With PBE+D3(BJ), we obtain for WMoC2O2 (space group Cm) a mean atomic volume of 11 Å³/atom.
With rev-vdW-DF2, we obtain for WMoP2I2 (space group Pmc21) (at 1 GPa) a mean atomic volume of 22 Å³/atom.
With DFT-PBEsol, we obtain for Fe2PtCo (space group Cmmm) a mean atomic volume of 12 Å³/atom.
Calculations on moschelite (HgI) with rev-vdW-DF2 yield a mean atomic volume of 36 Å³/atom. Measurements on it find a volume of 34.92 Å³/atom (150 K, diffraction).
Calculations on trigonal TiMoCN (space group P3m1) with DFT-PBEsol yield a mean atomic volume of 10 Å³/atom.
With PET-MAD-S 1.6+D3(BJ) (machine-learned potential), we obtain for marcasite-type RuAs2 (space group Pnnm) a mean atomic volume of 17 Å³/atom. In the lab, it shows a volume of 16.61 Å³/atom (diffraction).
Calculations on trigonal Ga3InN4 (space group P3m1) with DFT-PBEsol yield a mean atomic volume of 12 Å³/atom.
Calculations on cubic Fe9Co7 (space group Pm-3m) with MEAM (force field) yield a mean atomic volume of 12 Å³/atom.
With DFT-PBE, we obtain for Cs2PdCuF6 (space group Fm-3m) a mean atomic volume of 16 Å³/atom.
Calculations on rhombohedral Ag2AlBZrO6 (space group R3m) with MACE-MPA-0 (machine-learned potential) yield a mean atomic volume of 13 Å³/atom.
Calculations on cubic AlMn (space group Pm-3m) with SevenNet-l3i5 (machine-learned potential) yield a mean atomic volume of 13 Å³/atom.
With GFN1-xTB (tight binding), we obtain for 4H-SiC ((0001)-plane biaxial strain: +2%) a mean atomic volume of 12 Å³/atom. In experiments on unstrained SiC (R3m), the volume is 10.33 Å³/atom (diffraction).
With MS2, we obtain for hexagonal Nb4N2O (space group P-6m2) a mean atomic volume of 13 Å³/atom.
Calculations on monoclinic HfTaN (space group Pm) (Pm atomic arrangement with 42% mixed pairs) with DFT-PBEsol yield a mean atomic volume of 14 Å³/atom.
Calculations on marcasite-type FeSe2 (+1.5% axial strain in the [001] direction) with DFT (LDA) (remark: doubtful) yield a mean atomic volume of 16 Å³/atom. In experiments on unstrained FeSe2 (Pnnm), the volume is 16.52 Å³/atom (198 K, diffraction).
Calculations on rhombohedral ZnCl2 (space group R-3m) with r²SCAN+D3(BJ)-ATM yield a mean atomic volume of 21 Å³/atom. As measured, ZnCl2 (P21/c) has a volume of 25.10 Å³/atom (diffraction).
With PET-OMat-S (machine-learned potential), we obtain for monoclinic KNaH4N2 (space group Pm) (pressurized to 1.5 GPa) a mean atomic volume of 12 Å³/atom.
With PBE+D3(BJ), we obtain for hexagonal ZnGeN2 (space group P-6m2) a mean atomic volume of 13 Å³/atom. In the lab, ZnGeN2 (Pna21) shows a volume of 11.40 Å³/atom (diffraction).
With MACE-MPA-0 (machine-learned potential), we obtain for cubic Au (space group Im-3m) a mean atomic volume of 18 Å³/atom. In experiments on Au (Fm-3m), the volume is 16.88 Å³/atom (293 K, diffraction).
Calculations on Ru2B3 (space group P63/mmc) (-0.5% biaxial strain in the (0001) plane) with DFT (LDA) yield a mean atomic volume of 9 Å³/atom. Experimentally, unstrained Ru2B3 (P63/mmc) has a volume of 9.36 Å³/atom (diffraction).
With r²SCAN+D4, we obtain for monoclinic MgCd2SeTe2 (space group Cm) (+3% axial strain in the [010] direction) a mean atomic volume of 32 Å³/atom.
Calculations on AlAs ((110)-plane biaxial strain: -1.6%) with GFN1-xTB (tight binding) yield a mean atomic volume of 21 Å³/atom. In experiments on unstrained AlAs (F-43m), the volume is 22.67 Å³/atom (diffraction).
Calculations on orthorhombic TaW (space group Cmme) ((100)-plane biaxial strain: +0.5%) with PET-OMAD-S (machine-learned potential) yield a mean atomic volume of 17 Å³/atom.
Calculations on hexagonal In2SbI (space group P6_3mc) ((0001)-plane biaxial strain: +1%) with PBE+D3(BJ) yield a mean atomic volume of 41 Å³/atom.
Calculations on cubic CaRh2 (space group Fd-3m) (pressurized to 10 GPa) with WC yield a mean atomic volume of 16 Å³/atom.
Calculations on Ba2SnTiO6 (space group Fm-3m) (+2% uniaxial strain along [001]) with DFT-PBEsol yield a mean atomic volume of 14 Å³/atom.
Calculations on orthorhombic AuO2 (space group Cmcm) ((001)-plane biaxial strain: +1.5%) with PBE+D3(BJ) yield a mean atomic volume of 14 Å³/atom.
With DFT (LDA), we obtain for Be5ZnO6 (space group Cm) a mean atomic volume of 7 Å³/atom.
Calculations on orthorhombic NbBi2O6 (space group Pbca) with CHGNet 0.3.0 (machine-learned potential) yield a mean atomic volume of 15 Å³/atom. When it is measured, the volume is 13.63 Å³/atom (295 K, diffraction).
With DFT (LDA), we obtain for trigonal HfO2 (space group P-3m1) a mean atomic volume of 13 Å³/atom. In the lab, HfO2 (P21/c) shows a volume of 11.53 Å³/atom (diffraction).
Calculations on orthorhombic Nb2S5 (space group Pmmn) with DFT-r2SCAN yield a mean atomic volume of 29 Å³/atom.
Calculations on β-MoGe2 (space group I4/mmm) (+0.5% biaxial strain in the (001) plane) with DFT-PBEsol yield a mean atomic volume of 15 Å³/atom. Experiment gives unstrained MoGe2 (Pnma) a volume of 15.65 Å³/atom (diffraction).